HISS+SOC predicts that a freestanding sheet of W2Mo3S9Se (Cm) (1L) (remark: doubtful) has an EA of 4.1 eV.
HSE06 hybrid DFT gives the (100) facet of InGaSSe (Pmn21) (3.9 Å thin film) an EA of 4.2 eV.
r2SCAN meta-GGA gives neutral Si_Co (next to 8 Si) in MoCo3Si5 (I-4m2) (36-atom simulation cell, with respect to the elemental phases) a defect formation enthalpy ΔH_f of 2.5 eV.
SevenNet-0+D3(BJ) (machine-learned potential) predicts that magnesium orthosilicate (P-3m1) has an E_f of -2.9 eV/atom. In experiments on Mg2SiO4 (Pnma), the formation enthalpy is -2174 kJ/mol (298 K).
HISS predicts that the (010) facet of RuNi5 (Pmmn) (3.7 Å thin film) (remark: doubtful) has a vacuum work function of 4.2 eV.
r2SCAN+rVV10 predicts that Tl4ZrSe4 (C2/m) has a cell volume per atom of 29 Å^3/atom. Measurements on Tl4ZrSe4 (P-1) find a volume of 28.50 Å³/atom (296 K, diffraction).
HSE06 hybrid DFT gives Ni3In2 (P63/mmc) a calculated band-gap energy of 0.0 eV.
optB88-vdW predicts that Zn substituting for Ni in PdNi2S4 (I41/amd) (1 in 8) (remark: doubtful: it includes the strain energy of another functional's geometry) has a ΔE_sub of 0.5 eV.
DFT (PBEsol) gives a sheet of WMo3Se4Te4 (remark: doubtful) an E_vac − E_VBM of 5.5 eV.
DFT (PBEsol) gives the (10-10) facet of Hf6GaP2 (P-62m) (12.3 Å thin film) a vacuum work function of 3.8 eV.
r2SCAN+D4 gives Bi_Te (site 1 of 2) in Cd3Hg3S4Te2 (P3m1) (substitution level 1/6) a calculated energy separation between the highest filled and lowest empty states of 0.000 eV.
HSE06 hybrid DFT predicts that TaNb2P3 (Cm) has a calculated energy separation between the highest filled and lowest empty states of 0.000 eV.
r2SCAN meta-GGA predicts that C_N (next to 1 Ge and 3 Si) in ZrGe2Si3N8 (Imm2) (substitution level 1/16) has a ΔE_sub of 3.4 eV.
PBEsol+DMFT predicts that V3CrSe8 (R-3m) has a largest lasting magnetic moment of any d shell in the paramagnetic regime of 2.702 μB and a max. d-shell μ_inst of 3.079 μB.
DFT (PBEsol) predicts that Sb_Si (4-fold site) in La2AuCu4Si3 (C222) (substitution level 1/9) has an average DOS within approximately ±0.4 eV of the Fermi level of 0.437 states/eV per atom.
DD-RSH-CAM gives Si_Ga in gallium vanadate (Pnc2) (25% Si doping) (remark: doubtful) a calculated largest energy gap near the Fermi level of 3.701 eV.
HSE06 hybrid DFT gives Te_B (6-fold site) in alpha-boron (R-3m) (substitution level 1/48) a calculated largest energy gap near the Fermi level of 0.258 eV and a calculated energy separation between the highest filled and lowest empty states of 0.000 eV. In the lab, undoped B (β-rhombohedral, R-3m) shows a band gap of 1.56 eV (intrinsic, approximate).
r2SCAN+SOC gives dimolybdenum carbide (Pnnm) an average DOS within approximately ±0.2 eV of the Fermi level of 0.543 states/eV per atom.
r2SCAN meta-GGA predicts that I substituting for Te in KTlTe2 (I4/mcm) (1 in 16) (remark: doubtful) has a ΔE_sub of -0.7 eV.
DFT (PBEsol) predicts that Sb_Pd (11-fold site) in Pd2Ge (P31m) (substitution level 1/18) has a ΔE_sub of 1.8 eV.
DFT-LDA predicts that the (0001) surface of Cr3N2 (R-3c) (9.4 Å film) has a vacuum work function of 6.0 eV.
r2SCAN meta-GGA gives Ca2LaZn3 (P4/mmm) an a-axis length of 3.649 Å, a c lattice constant of 11.33 Å, a mass per unit volume of 4.569 g/cc, a ⟨d_NN⟩ of 3.183 Å and a minimum nearest-neighbour distance of 3.168 Å.
PET-MAD-S 1.6 (machine-learned potential) predicts that Ti_Nb (site 3 of 3) in Nb7Au (P4/mmm) (substitution level 1/28) has a ΔE_sub of -0.3 eV.
PET-OMat-S (machine-learned potential) predicts that Mg2V3O8 (C2/m) has a cell volume per atom of 11 Å^3/atom.
rVV10 gives a freestanding sheet of VTe2H (R3m) (3 monolayers) an E_vac − E_VBM of 5.0 eV.
HSE12s gives FeZn3 (I4/mmm) a calculated band-gap energy of 0.0 eV.
SG4 gives Hf_Nb in niobium monosulfide (P-3m1) (substitution level 1/18) an average DOS within approximately ±0.4 eV of the Fermi level of 0.592 states/eV per atom.
HSE06 hybrid DFT predicts that the (110) facet of TiIrZn2 (F-43m) (12.9 Å thin film) (remark: doubtful: the cells may differ in a second way, such as a distortion that only some of them made, so their differences needn't come from the stated change) has an average DOS within approximately ±0.2 eV of the Fermi level of 0.411 states/eV per atom.
DFT (PBEsol) gives the (11-20) surface of MgCd4Te5 (R3m) (4.6 Å film) an E_vac − E_VBM of 5.5 eV.
r2SCAN meta-GGA predicts that the (11-20) facet of LaYS2 (R-3m) (3.9 Å thin film) has a calculated band-gap energy of 0.0 eV.
HSE06 hybrid DFT predicts that C substituting for O (4-fold site) in high-pressure clinoenstatite (MgSiO3) (C2/c) (1 in 24) has a ΔE_sub of 9.1 eV.
r2SCAN+D3(BJ) gives Al_Ge in Ag2In2GeSe6 (Cc) (substitution level 1/4) (remark: doubtful: it includes the strain energy of another functional's geometry) a ΔE_sub of -0.9 eV.